chalcopyrite zinc germanium phosphide
functional: PBE
V/N: 20.5 A^3/atom
measured: volume = 20.05 Å³/atom (diffraction)

C (carbon), two-dimensional crystal, uniaxial strain ε_yy = +4.8%, y in-plane and ⊥ shortest lattice vector
functional: PBE
remark: doubtful
workfunction: 4.38 eV

AlNi (space group #166)
functional: PBEsol
density of states N(E) averaged over approximately E_F ± 0.2 eV: 0.389 states/eV per atom
average band velocity magnitude at E_F: 6.460 10⁵ m/s

CaO3Sr2 (space group #164), -2.4% isotropic strain within the (0001) plane
functional: PBE
frequency of the lowest Γ-point optical mode (negative values denote imaginary frequencies): 97.35 cm^-1
mean electronic dielectric constant ε_∞: 3.836
mean long-wavelength refractive index: 1.958
extraordinary minus ordinary refractive index: 0.021

Ca2MoO6Ti (space group #225)
functional: optB88-vdW
V/N: 12.0 A^3/atom

LiCl (space group P63mc), -2.4% biaxial strain in the (0001) plane
functional: PBE
V/N: 20.4 A^3/atom
measured: unstrained LiCl (Fm-3m): volume = 17.00 Å³/atom (diffraction)

B6Co20Mn3 (space group #225)
functional: PBE
V/N: 9.8 A^3/atom

Cu2O5Zn3 (space group #44)
functional: PBEsol
remark: doubtful
E_form: -1.04 eV/atom